Calculations on orthorhombic EuF₃ with DFT-PBEsol yield a volume of 12.6 Å³/atom. In experiments on it, the volume is 12.74 Å³/atom (diffraction). Calculations on C15 LuRh₂ with PET-OMATPES (a learned potential that was trained on r2SCAN), at its own relaxed structure and not DFT's yield a volume of 17.0 Å³/atom. As measured, it has a volume of 16.99 Å³/atom (diffraction).